Simulation summary

Al3Co (Pm-3m) / EAM (force field) / volume: 15.2 Å³/atom
B1 hafnium(III) nitride / LDA / lattice constant a: 4.465 Å / density: 14.36 g/cm³ / mean distance to the nearest neighbour: 2.233 Å / shortest distance between two atoms: 2.233 Å; vs measured: a = 4.525 Å, density 13.8 g/cm³ (cubic, 298 K)